DFT results

Q: What does rVV10 give for β-PbO?
A: The energy of formation is -1.23 eV/atom.
Experiment gives PbO (Pbcm) a formation enthalpy of -217.3 kJ/mol (at 298 K).

Task: estimate the r2SCAN meta-GGA result for Zn7S3SeTe3 (space group No. 160).
Answer: energy of formation -0.72 eV/atom

Q: What does HSE06 hybrid DFT give for W2ZrTiN4 (space group P3m1) (remark: doubtful: it includes the strain energy of another functional's geometry)?
A: The energy of formation is -0.81 eV/atom.

Task: estimate the PET-MAD-S 1.6 (machine-learned potential) result for ZnCdBr4 (space group P2221).
Answer: energy of formation -1.15 eV/atom